Calculated properties

compound  space group  case  theory  remark  average volume per atom [Å3/atom]  experiment
WSSe  P3m1  -  PBE+D3(BJ)  -  18.6  -
Mg3Zn5S8  Pm  +1% biaxial strain in the (100) plane  PET-OMAD-S (machine-learned potential)  -  20.7  -
wurtzstannite Cu2ZnSnS4  -  -  DFT (PBE)  -  20.4  Cu2ZnSnS4 (I-4): volume 20.02 Å³/atom (293 K, diffraction)
Hf3S4Se2  P-3m1  P-3m1 order with 33% unlike pairs  vdW-DF-cx  -  22.6  -
ZrTi4V2N7  R3m  -  GFN1-xTB (tight binding)  -  8.8  -
TaVGe2  R-3m  -  DFT (PBE)  not the ground state  17.1  -
CoPtNi2Si4  Pm  +2.4% biaxial strain in the (001) plane  DFT (LDA)  -  12.6  -
CsNaPb2Br6  P4/mmm  -  PET-OMAD-S (machine-learned potential)  -  40.1  -
CdMnSe2  I41/amd  -  SevenNet-0 (machine-learned potential)  -  21.9  -
HfZrGe2O8  P2  -0.5% biaxial strain in the (100) plane  PET-MAD-S 1.6 (machine-learned potential)  -  12.1  -
Cu6InSn  P4/mmm  -  DFT (PBE)  -  14.5  -
ordered K0.5Na1.5Ga3  I4mm  at 1.5 GPa  PET-OMat-S (machine-learned potential)  -  24.2  -
Sn2S3Se  P3m1  -2% biaxial strain in the (0001) plane  PET-OMat-S+D3(BJ) (machine-learned potential)  -  22.9  -
YAl3N4  Pm-3m  -  DFT (LDA)  -  10.1  -
Ga4Al3PAs6  R3m  at 1.5 GPa  CHGNet 0.3.0+D3(BJ) (machine-learned potential)  -  21.7  -
ordered In0.5Ga0.5Te  I222  +1% biaxial strain in the (010) plane  PET-OMat-S (machine-learned potential)  -  31.6  -